rVV10 gives TaMo$_{2}$Se$_{6}$ (space group Cm, monoclinic) a mean atomic volume of 21.7 A^3/atom.
r2SCAN meta-GGA gives a neutral Cr vacancy (next to 10 Al and 4 Cr) in CrAl (space group Pnma) (32-atom cell) (remark: doubtful: the moment doesn't fit the electron count, so bands are partly filled on this k-mesh) a net spin magnetic moment per cell of 2.576 μB and a maximum atom-resolved spin moment of 2.762 μB.
r2SCAN+rVV10 predicts that CaTiF$_{6}$(100) surface (space group C2/m, monoclinic) (4.1 Å thick film) has an electron affinity χ of 4.32 eV.
SCAN+rVV10 gives lead at the antimony position (Pb(Sb)) (site 4 of 6) in a sheet of Sb₂SSeTe (substituted fraction x = 1/18) a theoretical energy separation between the highest filled and lowest empty states of 0.000 eV.
HISS predicts that gallium-site nickel (Ni$_\text{Ga}$) (6-fold site) in monoclinic Ga$_{2}$O$_{3}$ (dopant: Ni, 25%) has a net spin magnetic moment per cell of 1 μB and a maximum atom-resolved spin moment of 0.857 μB.
r2SCAN meta-GGA gives SrPb$_{2}$C$_{3}$O$_{9}$ (space group C2, monoclinic) a mass per unit volume of 5.285 g/cc, a mean nearest-neighbor separation of 1.528 Å, a lattice parameter a of 13.15 Å, a lattice parameter b of 5.102 Å, a c-axis lattice parameter of 6.638 Å and a lattice parameter β (conventional cell) of 105.7 deg.
r2SCAN meta-GGA gives SrMg$_{2}$PtGe (space group I4mm, tetragonal) a DOS within ~0.4 eV of E$_{F}$ of 0.410 states/eV per atom.
r2SCAN+D3(BJ) predicts that neutral antisite antimony on the sulfur sublattice (Sb$_\text{S}$) (6-fold site) in InSbSTe$_{2}$ (space group P1, triclinic) (30-atom supercell) has an average outward displacement of the defect's nearest neighbors of 0.068 Å and a greatest distance moved by any host atom of 0.178 Å.
HSE06 hybrid DFT predicts that PuNiC$_{2}$(010) surface (space group Amm2, orthorhombic) (6.8 Å thick film) (remark: doubtful: it includes the strain energy of another functional's geometry) has a surface energy σ of 1.91 J m-2.
DFT (PBEsol) gives ZnCdTaN₃ (space group C2/m) a ΔH$_{f}$ of -0.28 eV/atom.
DFT (PBEsol) predicts that arsenic-site antimony (Sb$_\text{As}$) (site 5 of 5) in In$_{5}$Al$_{3}$P$_{3}$As$_{5}$ (space group Pm, monoclinic) (substituted fraction x = 1/10) has a substitution energy E$_{sub}$ of 0.63 eV.
r2SCAN+D3(BJ)-ATM predicts that the (100) surface of Na2CdTiO4 (space group I-4) (10.2 Å film) has an electron affinity χ of 3.34 eV.
N12 gives Pb substituting for Li in LiYW2O8 (space group P2/c) (1 in 4) a net spin magnetic moment per cell of 1 μB and a maximum atom-resolved spin moment of 0.211 μB.
r2SCAN meta-GGA gives platinum-site silver (Ag$_\text{Pt}$) (4-fold site) in Ca$_{2}$Pt$_{3}$PdAl$_{4}$ (space group P$\bar{4}$m2, tetragonal) (substituted fraction x = 1/12) a DOS within ~0.4 eV of E$_{F}$ of 0.467 states/eV per atom.
MACE-MPA-0 (machine-learned potential) predicts that tetragonal ZrO$_{2}$ has a mean atomic volume of 11.8 A^3/atom. When ZrO2 (P42/nmc) is measured, the volume is 11.13 Å³/atom (diffraction).
HSE06 hybrid DFT predicts that a neutral bromine vacancy (V$_\text{Br}$) in TlGeSbBr$_{6}$ (space group P312, trigonal) (27-atom supercell) has a theoretical energy separation between the highest filled and lowest empty states of 1.338 eV, a net spin magnetic moment per cell of 1 μB and a maximum atom-resolved spin moment of 0.523 μB.
DFT (PBEsol) gives a neutral carbon interstitial defect (C$_\text{i}$) in Cu$_{6}$ZnAl (space group P$\bar{6}$m2, hexagonal) (24-atom supercell) a DOS within ~0.4 eV of E$_{F}$ of 0.279 states/eV per atom.
HSE06 hybrid DFT predicts that AmCl$_{3}$(0001) surface (space group P6$_{3}$/m, hexagonal) (8.2 Å thick film) has a maximum atom-resolved spin moment of 5.798 μB.
HSE06 hybrid DFT gives Nb$_{2}$IrSi$_{2}$ (space group P4/mbm, tetragonal) (remark: doubtful: it includes the strain energy of another functional's geometry) a ΔH$_{f}$ of -0.81 eV/atom.
DFT (PBEsol) predicts that a neutral zirconium vacancy (V$_\text{Zr}$) (15-fold site) in Zr$_{3}$PtN (space group Cmcm, orthorhombic) (30-atom cell, chemical potentials of the pure elements) has a defect formation enthalpy ΔH$_{f}$ of 4.02 eV.
DFT (PBEsol) gives Gd$_{2}$ZrO$_{5}$(001) surface (space group Cmcm, orthorhombic) (16.3 Å thick film) an ionization energy of 3.89 eV.
DFT (PBEsol) predicts that Ti$_{4}$CoNi$_{3}$ (space group Amm2, orthorhombic) has a DOS within ~0.4 eV of E$_{F}$ of 0.946 states/eV per atom and a maximum zone-centre phonon frequency ω$_{max}$ of the modelled cell of 275.5 cm^-1.
HSE06 hybrid DFT predicts that LaVO$_{4}$(100) surface (space group P4/nbm, tetragonal) (5.7 Å thick film) has a surface energy σ of 0.37 J m-2.
r2SCAN meta-GGA gives MnGaAl$_{2}$(100) surface (space group I4/mmm, tetragonal) (7.5 Å thick film) a mean nearest-neighbor separation of 2.709 Å, a z$_{max}$ − z$_{min}$ of the slab's atomic positions of 5.961 Å and a minimum nearest-neighbour distance of 2.672 Å.
DFT (PBEsol) predicts that a neutral selenium vacancy (V$_\text{Se}$) (next to 1 Cu and 3 Mn) in CuMn$_{4}$GaSe$_{8}$ (space group I$\bar{4}$m2, tetragonal) (28-atom supercell) has a DOS within ~0.4 eV of E$_{F}$ of 0.621 states/eV per atom, a spin polarization near the Fermi level of -15.84 %, a net spin magnetic moment per cell of 27.88 μB and a maximum atom-resolved spin moment of 3.691 μB.
r2SCAN+SOC gives arsenic-site tin (Sn$_\text{As}$) in a sheet of Co$_{2}$AsTe$_{2}$ (substituted fraction x = 1/7) (remark: doubtful: it includes the strain energy of another functional's geometry) a substitution energy E$_{sub}$ of 0.66 eV.
v2-sregTM predicts that Ba9In4N (space group P-1) has a DOS within ~0.4 eV of E$_{F}$ of 1.032 states/eV per atom.
HISS predicts that CaSO (space group Imm2, orthorhombic) has a mean atomic volume of 18.2 A^3/atom.
HSE12s predicts that oxygen-site silicon (Si$_\text{O}$) (site 1 of 3) in Ta$_{2}$O$_{5}$ (space group Pmmn, orthorhombic) (dopant: Si, 2.5%) has a theoretical largest energy gap near the Fermi level of 1.921 eV and a theoretical energy separation between the highest filled and lowest empty states of 0.844 eV. When undoped Ta2O5 (phase not stated) is measured, the band gap is 4.0 eV.
TM predicts that sulfur-site antimony (Sb$_\text{S}$) (site 5 of 8) in Sn$_{3}$Pt$_{2}$S$_{8}$Se$_{2}$ (space group P3m1, trigonal) (substituted fraction x = 1/24) has a theoretical energy separation between the highest filled and lowest empty states of 0.000 eV.
optPBE-vdW gives a slab cut parallel to the (100) plane of Ca$_{2}$CuFeO$_{3}$S (ca. 8 Å thick, outermost iron exchanged for cobalt) a spin polarization near the Fermi level of -34.09 % and a maximum atom-resolved spin moment of 3.095 μB.
SevenNet-0 (machine-learned potential) predicts that In2GaN3 (space group P-3m1) has a ΔH$_{f}$ of 0.16 eV/atom.